Computed values

Compound; Space group; System; Theory; Remark; Result; expt.
RbLi2CrO3; Cmcm; -; PBE+U; -; formation energy -1.86 eV/atom; -
Sr2ZrOsO6; P4/mmm; -; DFT-PBE; -; net magnetic moment 0.04 μB/atom; -
O3-NaRhO2; R-3m; -1.5% biaxial strain in the (0001) plane; DFT-PBEsol; -; calculated band gap 1.26 eV; unstrained NaRhO2 (R-3m): band gap = 1.8 eV (298 K, UV-vis diffuse reflectance)
hexagonal AsFH₄; P6₃mc, #186; -; DFT-PBE; -; volume 26.9 Å³/atom; -
SrCaZr2O6; P4/mmm; -; MACE-MPA-0 (machine-learned potential); -; "elastic constant C11 319.0 GPa; elastic constant C12 80.90 GPa; elastic constant C13 77.76 GPa; elastic constant C33 322.0 GPa; elastic constant C44 -5.79 GPa"; -
BiBr₄Li; -; ultrathin sheet, isotropic in-plane strain of +1%; DFT (LDA); -; calculated band gap 2.46 eV; -
Sr2SiCO6; R32; +2% biaxial strain in the (0001) plane; PET-OMat-S (machine-learned potential); -; lowest optical phonon at the zone centre (negative if imaginary) 95.41 cm⁻¹; -
orthorhombic ferric titanate (Fe₂TiO₅); Cmc2₁, #36; +1.5% axial strain in the [100] direction; revPBE; -; largest spin moment on one atom 3.965 μB; -
trigonal Ge₂PbSi; P3m1, #156; biaxially strained by -1.5% in the (0001) plane; PET-MAD-S 1.6 (machine-learned potential); -; "energy relative to the unstrained cell 4.312 meV/atom; mean in-plane stress, positive in tension -1.763 GPa"; -
monoclinic B₃CoNi₂; C2/m, #12; -; PET-OMat-S (machine-learned potential); -; volume 7.9 Å³/atom; -
ordered PbS₀.₅Se₀.₅; -; ultrathin sheet, uniaxial strain of -1% in the sheet plane, transverse to the shortest primitive vector; DFT-r2SCAN; doubtful; ionization energy 4.55 eV; -
Bi₂GeSeTe₃; -; ultrathin sheet; DFT-PBE; doubtful; ionization energy 4.47 eV; -